Crystal & experiment & Theory & θ_D from elastic constants [K] \\
\hline
Heusler Co2MnGa & Debye temperature = 360 K (L21 full Heusler, single crystal, calorimetric, specific heat) & DFT (PBEsol) & 485.0 \\